TiAsCl (P3m1) | optB88-vdW (remark: without LO-TO splitting) | highest-frequency Γ mode without LO–TO splitting: 315 cm⁻¹
Ge3N4 (P31c), at 16 GPa | DFT-PBEsol (remark: without LO-TO splitting) | highest-frequency Γ mode without LO–TO splitting: 955 cm⁻¹ [lab value: Ge3N4 (Fd-3m) at ambient pressure: highest zone-centre phonon 856 cm⁻¹ (powder, Raman spectroscopy)]